{"formula": "trigonal vanadium rhenium oxide (VRe2O8)", "sg": "P-3m1", "xc": "vdW-DF2", "maximum site-projected spin moment [μ_B]": 1.966}
{"formula": "rhombohedral LaNiO3", "xc": "HSE06", "density of states within about 0.4 eV of the Fermi energy [states/eV per atom]": 0.210}
{"formula": "α-niobium subcarbide(010) surface", "sg": "Pnma", "case": "7.7 Å film", "xc": "r2SCAN", "nearest-neighbor distance averaged over all atoms [angstrom]": 2.122, "slab thickness between the outermost nuclei [angstrom]": 6.154, "minimum interatomic distance [angstrom]": 2.045}
{"formula": "MgHg2ZnS4", "sg": "R3m", "case": "(11-20) surface, 4.0 Å film", "xc": "HISS", "conduction band minimum below the vacuum level [eV]": 3.2}
{"formula": "orthorhombic BaTeS3(001) surface", "sg": "Pnma", "case": "22.0 Å film", "xc": "r2SCAN", "conduction band minimum below the vacuum level [eV]": 2.8}
{"formula": "rhombohedral ordered Ga0.25Al0.75As", "sg": "R3m", "case": "Va_As^0 center (site 6 of 8), 48-atom cell", "xc": "HSE06", "remark": "doubtful", "theoretical max. energy gap near EF [eV]": 0.600, "net magnetic moment of the simulation cell (spin only) [μ_B]": 1, "maximum site-projected spin moment [μ_B]": 0.073, "measured": "undoped Ga0.25Al0.75As (alloy, F-43m): band gap = 2.0 eV (300 K, indirect, Schottky barrier photoresponse)"}
{"formula": "wolframite indium tantalate", "sg": "P2/c", "case": "P_O center (next to 1 In and 2 Ta), 12.5% P", "xc": "r2SCAN", "cell length a [angstrom]": 5.068, "length of lattice vector b [angstrom]": 5.895, "c [angstrom]": 5.549, "average distance from the dopant site to its 3 nearest neighbors [angstrom]": 2.526, "relative change in volume per atom [%]": 12.73}
{"formula": "tetragonal Ru-Ir-Co compound RuIr4Co3", "sg": "P4/mmm", "xc": "PBEsol", "ΔEf [eV/atom]": 0.0}
{"formula": "tetragonal Fe-Co-Ga compound FeCo2Ga4", "sg": "I4/mmm", "xc": "r2SCAN", "remark": "doubtful", "cell length a [angstrom]": 5.676, "c [angstrom]": 5.768}
{"formula": "orthorhombic Mn-Ni compound MnNi5(100) surface", "sg": "Cmmm", "case": "5.2 Å film", "xc": "PBEsol", "theoretical band gap [eV]": 0.0}
{"formula": "monoclinic ordered Zr0.5Ti0.5Sb", "sg": "P21", "case": "Zr_Sb^0 center (next to 6 Sb, 3 Ti and 4 Zr), 32-atom cell, from the pure elements", "xc": "r²SCAN+SOC", "remark": "doubtful: it includes the strain energy of another functional's geometry", "ΔEf [eV]": 1.4}
{"formula": "PdAuAl4", "sg": "P4/mmm", "case": "(101) surface, 13.7 Å film", "xc": "r²SCAN+D3(BJ)-ATM+SOC", "remark": "doubtful: it includes the strain energy of another functional's geometry", "surface energy γ [J/m2]": 1.4}
{"formula": "rhombohedral niobium manganese germanide (Nb2Mn3Ge)", "sg": "R-3m", "case": "Va_Ge^0 center, 24-atom cell", "xc": "PBEsol", "density of states within about 0.4 eV of the Fermi energy [states/eV per atom]": 1.155, "spin polarisation near the Fermi level [%]": 28.21, "maximum site-projected spin moment [μ_B]": 1.189}
{"formula": "hexagonal Zr-Cu-Ga compound ZrCu2Ga", "sg": "P63/mmc", "case": "Ti_Zr center, 1 in 8", "xc": "BEEF-vdW", "energy of substitution [eV]": 0.6}
{"formula": "orthorhombic barium strontium oxide (Ba2Sr2O3)", "sg": "Cmm2", "xc": "N12", "Hill shear modulus [GPa]": 12.13, "polycrystalline Young's modulus (Hill) [GPa]": 32.94, "maximum phonon frequency at Γ (simulation cell) [cm^-1]": 343.0, "ΔE_mix vs. P-43m Ba4O3 and P-43m Sr4O3 [meV/atom]": 10.13, "polycrystalline Poisson's ratio ν (Hill average)": 0.358, "vL (polycrystal) [km/s]": 3.629}
{"formula": "ZnCd5Se3TeS2", "sg": "Pm", "xc": "r2SCAN", "hole eff. mass (directional harmonic avg.) [m0]": 0.327}
{"formula": "TiAgAl3", "sg": "P3m1", "xc": "PBEsol+DMFT", "theoretical band gap [eV]": 0.0}
{"formula": "orthorhombic Cd3STe2(100) surface", "sg": "Imm2", "case": "11.1 Å film", "xc": "HISS+SOC", "ionisation energy [eV]": 6.1}
{"formula": "rhombohedral titanium tantalum carbide (TiTaC)", "sg": "R3m", "case": "Zr_Ta center (site 1 of 2), 1 in 8", "xc": "r²SCAN-L", "density of states within about 0.4 eV of the Fermi energy [states/eV per atom]": 0.643}
{"formula": "hexagonal Ni3Sn(10-10) surface", "case": "13.6 Å film", "xc": "HSE03", "theoretical band gap [eV]": 0.0, "measured": "bulk Ni3Sn (P63/mmc): band gap = 0 eV (a metal, no gap)"}
{"formula": "tetragonal La2Pd2PAsO2", "sg": "P4mm", "case": "Si_As center, 1 in 4", "xc": "HSE06", "density of states within about 0.4 eV of the Fermi energy [states/eV per atom]": 0.277}
{"formula": "monoclinic Ru-Pd compound Ru3Pd4", "sg": "C2/m", "xc": "PET-MAD-S 1.6 (machine-learned potential)", "bulk modulus K [GPa]": 204}
{"formula": "tetragonal Nb-V-Au compound Nb2VAu2(001) surface", "sg": "I4/mmm", "case": "22.8 Å film", "xc": "PET-OMAD-S (machine-learned potential)", "surface energy γ [J/m2]": 1.5}
{"formula": "trigonal Pb6S2Se3Te", "sg": "P-3m1", "case": "Va_Se^0 center (site 2 of 2), 36-atom cell", "xc": "HISS", "theoretical max. energy gap near EF [eV]": 0.543, "theoretical energy of the lowest unoccupied state relative to the highest occupied state [eV]": 0.543}